compound  space group  case  method  remark  result  experiment
In2CuCoLi4  R3m, #160  +0.75% biaxial strain in the (11-20) plane  DFT (PBEsol)  -  strain component in the direction normal to (11-20) -0.459 %  -
wurtzite GaP  P63mc  -  PW91  -  average volume per atom 21 Å³ per atom  GaP (F-43m): volume 20.24 Å³/atom (diffraction)
In4Ni4Y3  Immm, #71  -  DFT (PBE)  -  formation enthalpy -0.3 eV/atom  -
Zn2MgO3  P6_3mc, #186  on the lattice of CdZn2O3  DFT (PBEsol)  -  bulk modulus B 85 GPa  -
AlTh2  I4/mcm, #140  -  DFT (r2SCAN)  -  crystallographic density Dx 9.626 g/cc; mean nearest-neighbour (NN) spacing 3.106 Å; unit-cell edge length a 7.723 Å; cell parameter along the c axis 5.681 Å; average nearest-neighbor distance at the 10-coordinate Al site 3.159 Å  density 9.604 g/cm³ (X-ray density), a = 7.62, c = 5.86 Å (tetragonal, X-ray diffraction)
CdZnSeTe  Pmm2, #25  -  DFT (PBEsol)  -  unit-cell edge length a 4.269 Å; lattice constant b 4.285 Å; cell parameter along the c axis 18.25 Å; crystallographic density Dx 5.734 g/cc; mean nearest-neighbour (NN) spacing 2.585 Å; distance from selenium to the closest atom in its first coordination shell 2.495 Å  -
ZnPt3O6  Cmmm, #65  +1.5% uniaxial strain along [100]  DFT (r2SCAN)  -  E_strain 2.084 meV per atom; uniaxial tensile stress (negative in compression) 4.066 GPa  -
Ga2Zn2CdO6  R3m, #160  -  DFT (PBE)  -  formation enthalpy -1.5 eV/atom  -
Zn3Mg2O5  Imm2, #44  -1% uniaxial strain along [100]  PBE+D3(BJ)  -  me* 0.25 m₀  -
Sn4S5Se3  P3m1, #156  -4.5% biaxial strain in the (0001) plane, other dimensions held  PBE+D3(BJ)  -  E_strain 50.94 meV per atom; ⟨σ∥⟩ (tension positive) -8.157 GPa  -
ZrHfSi4  F222  -  PET-OMat-S (machine-learned potential)  -  min. optical phonon freq. at Γ (imag. as negative) 128.7 cm^-1  -
PtMnCsF5  Imma, #74  -  PBE+U  -  net magnetic moment μ 0.0 μ_B/atom  -
α-Ti  P6_3/mmc, #194  +0.5% biaxial strain in the (0001) plane  GFN1-xTB (tight binding)  without LO-TO splitting  highest phonon wavenumber at q = 0 (without LO–TO splitting) 306 cm^-1  -
In8CdAu  C222, #21  -  DFT-LDA  -  density of states within about 0.2 eV of the Fermi energy 0.446 states/eV per atom  -
SrPd2P2  I4/mmm  -  DFT (PBEsol)  -  average volume per atom 17 Å³ per atom  volume 17.48 Å³/atom (diffraction)
orthorhombic perovskite TiBaO3  -  +3% uniaxial strain along [010]  PBEsol+U  -  me* 0.93 m₀  unstrained TiBaO3 (P4mm): electron mass 6.5 m_e